First-principles data

With perturbation theory (r2SCAN), we obtain for Tl3SCl (C2/m) an optical dielectric constant (AMSET input) of 8.2.
With r²SCAN, we obtain for Os2AlSi (Fm-3m) a volume of 12.9 Å³/atom.
With GW (G0W0 from r2SCAN), we obtain for MgTe (F-43m) a calculated band gap E_g of 4.13 eV. Experimentally, it has a band gap of 3.6 eV.
Calculations on CsLuO2 (P63/mmc) with HSE yield a volume of 17.7 Å³/atom.
Calculations on Tl3BiAs2 (P3m1) with r²SCAN yield a formation energy from the elements of 0.05 eV per atom.
With r²SCAN, we obtain for MoCu4Be7 (P3m1) a total magnetic moment per atom of 0.00 μB per atom.
With GGA-PBE, we obtain for Re2Ga3Ge (P4mm) a total magnetic moment per atom of 0.00 μB per atom.
With r²SCAN, we obtain for La4BiO4(SO4)(OH)S2 (P21/c) a volume of 16.4 Å³/atom.
Calculations on TlGeI3 (R3m) with optB86b-vdW yield a volume of 41.2 Å³/atom.
Calculations on CsRb3AgSb (Cmcm) with HSE yield a calculated E_g^dir of 0.83 eV.
Calculations on InGaSe2 (R3m) with r2SCAN+rVV10 yield an electron density-of-states effective mass of 0.13 mₑ, a m*_e along the lightest axis of 0.12 mₑ, an electron effective mass in the heaviest direction of 0.14 mₑ, an interband spacing to the next-higher band at the electron band edge of 1.88 eV, a density of states effective mass of holes m_dh of 0.70 mₑ and a m_h* along the lightest direction of 0.13 mₑ.
Calculations on Sr2La2Sb3 (I-4) with r²SCAN yield a calculated band gap E_g of 0.00 eV.